r2SCAN meta-GGA run on CrCoIrPdPtZn3 (Pmma, no. 51) finished: largest atomic moment = 1.95 μB, magnetisation = 0.00 T, size of the spin polarisation at Fermi level = 0.00 %, lead of parallel spins over the best other order = -41 meV per magnetic atom
r2SCAN meta-GGA run on Co3Cu5 (P-3m1, no. 164) (remark: the magnetic order is undecided) finished: largest atomic moment = 1.96 μB, magnetisation = 0.71 T, size of the spin polarisation at Fermi level = 37 %, lead of parallel spins over the best other order = 0.0 meV per magnetic atom
r2SCAN meta-GGA run on MnFeHfN3 (R3m, no. 160) finished: largest atomic moment = 3.18 μB, magnetisation = 0.00 T, size of the spin polarisation at Fermi level = 100 %
HSE06+D3 run on ZnCrTiSe3S (P41) finished: largest atomic moment = 2.90 μB, magnetisation = 0.34 T
r2SCAN+U run on Ni3TiO5 (P1, no. 1) finished: largest atomic moment = 1.68 μB, magnetisation = 0.00 T, lead of parallel spins over the best other order = -70 meV per magnetic atom
r2SCAN meta-GGA run on ZrRu2O6 (P-31m, no. 162) finished: largest atomic moment = 1.13 μB, magnetisation = 0.00 T, lead of parallel spins over the best other order = -10 meV per magnetic atom
r2SCAN meta-GGA run on Nb4CrC4 (I4/m, no. 87) finished: largest atomic moment = 2.50 μB, magnetisation = 0.00 T, size of the spin polarisation at Fermi level = 0.00 %, lead of parallel spins over the best other order = -51 meV per magnetic atom
r2SCAN meta-GGA run on EuNi3N3 (P6/mmm, no. 191) finished: largest atomic moment = 6.50 μB, magnetisation = 0.68 T, size of the spin polarisation at Fermi level = 10 %, lead of parallel spins over the best other order = 9 meV per magnetic atom
r2SCAN meta-GGA run on Ba4IrO6(O2) (P3_121, no. 152) finished: largest atomic moment = 1.14 μB, magnetisation = 0.00 T, lead of parallel spins over the best other order = -14 meV per magnetic atom
HSE06 hybrid DFT run on La2Tc3O9 (C2/c, no. 15) finished: largest atomic moment = 1.61 μB, magnetisation = 0.00 T, lead of parallel spins over the best other order = -290 meV per magnetic atom
r2SCAN+U run on La4NiMn3O12 (R-3, no. 148) finished: largest atomic moment = 3.81 μB, magnetisation = 0.64 T, lead of parallel spins over the best other order = 20 meV per magnetic atom
DFT (PBEsol) run on Ca6GaGeN2 (Fm-3m, no. 225) finished: largest atomic moment = 0.56 μB, magnetisation = 0.00 T, size of the spin polarisation at Fermi level = 0.00 %, lead of parallel spins over the best other order = -39 meV per magnetic atom
r2SCAN+U run on YTi2O5 (Cc, no. 9) finished: largest atomic moment = 0.64 μB, magnetisation = 0.00 T, lead of parallel spins over the best other order = -1 meV per magnetic atom
r2SCAN meta-GGA run on AlMo3O6 (R-3, no. 148) finished: largest atomic moment = 0.66 μB
r2SCAN+U run on Li2CuFeO4 (P2/c, no. 13) finished: largest atomic moment = 3.23 μB, magnetisation = 0.00 T, lead of parallel spins over the best other order = -14 meV per magnetic atom
r2SCAN meta-GGA run on Mo6Fe5BeB6 (Pmn21) finished: largest atomic moment = 2.21 μB, magnetisation = 0.00 T, size of the spin polarisation at Fermi level = 0.00 %, lead of parallel spins over the best other order = -55 meV per magnetic atom
r2SCAN+U run on CuCoScF7 (P1, no. 1) (remark: the magnetic order is undecided) finished: largest atomic moment = 2.65 μB, magnetisation = 0.07 T, lead of parallel spins over the best other order = -17 meV per magnetic atom
r2SCAN+U run on AlMoO3 (P2_1/m, no. 11) finished: largest atomic moment = 1.72 μB, magnetisation = 0.00 T, lead of parallel spins over the best other order = -78 meV per magnetic atom
r2SCAN+U run on ferrous molybdate (FeMoO4) (I4_1md, no. 109) finished: largest atomic moment = 3.97 μB, magnetisation = 0.00 T, lead of parallel spins over the best other order = -105 meV per magnetic atom
r2SCAN meta-GGA run on Mo2Mn4Zn3Ga2Al2B2 (Cmmm) (remark: the magnetic order is undecided) finished: largest atomic moment = 3.84 μB, magnetisation = 0.00 T, size of the spin polarisation at Fermi level = 0.00 %, lead of parallel spins over the best other order = -8 meV per magnetic atom
r2SCAN+rVV10 run on Ag2Cu2O2(SeO3) (P-1) finished: largest atomic moment = 0.59 μB, magnetisation = 0.00 T
r2SCAN+U run on CuCoInO4 (P4122) finished: largest atomic moment = 2.43 μB, magnetisation = 0.15 T, lead of parallel spins over the best other order = -62 meV per magnetic atom
r2SCAN+rVV10 run on Ni2HfZrS6 (P3m1, no. 156) (remark: the magnetic order is undecided) finished: largest atomic moment = 1.13 μB, magnetisation = 0.01 T, size of the spin polarisation at Fermi level = 26 %
r2SCAN meta-GGA run on Sc7N (P-3m1, no. 164) (remark: the magnetic order is undecided) finished: largest atomic moment = 0.56 μB, magnetisation = 0.23 T, size of the spin polarisation at Fermi level = 21 %, lead of parallel spins over the best other order = -1 meV per magnetic atom
r2SCAN meta-GGA run on Fe3H (P4/nmm) finished: largest atomic moment = 2.77 μB, magnetisation = 2.43 T, size of the spin polarisation at Fermi level = 43 %, lead of parallel spins over the best other order = 190 meV per magnetic atom
r2SCAN meta-GGA run on Ca2MnV3O6 (C2/m, no. 12) (remark: the magnetic order is undecided) finished: largest atomic moment = 4.14 μB, magnetisation = 0.18 T, lead of parallel spins over the best other order = -197 meV per magnetic atom
r2SCAN+rVV10 run on La2Ni2Se5 (Pnma) finished: largest atomic moment = 1.26 μB, magnetisation = 0.00 T
r2SCAN meta-GGA run on tricobalt boride (Co3B) (Cmcm, no. 63) finished: largest atomic moment = 1.65 μB, magnetisation = 1.36 T, size of the spin polarisation at Fermi level = 60 %, lead of parallel spins over the best other order = 58 meV per magnetic atom [experiment: Co3B (Fe3C type, Pnma): saturation moment per atom 0.833 μB; Co3B (Pnma): ordered moment 1.116 μB (for Co, saturation magnetization)]
r2SCAN+U run on BaBiMnFeO5 (P4/nmm, no. 129) finished: largest atomic moment = 3.92 μB, magnetisation = 0.00 T, lead of parallel spins over the best other order = -223 meV per magnetic atom
r2SCAN meta-GGA run on LiAg2F6 (C2/c, no. 15) finished: largest atomic moment = 0.81 μB, magnetisation = 0.00 T
r2SCAN+U+rVV10 run on FeScSb2O6 (P2_1/c, no. 14) finished: largest atomic moment = 4.00 μB, magnetisation = 0.00 T, lead of parallel spins over the best other order = -9 meV per magnetic atom
r2SCAN+U run on MnFeF6 (C2/c, no. 15) finished: largest atomic moment = 4.07 μB, magnetisation = 0.00 T, lead of parallel spins over the best other order = -62 meV per magnetic atom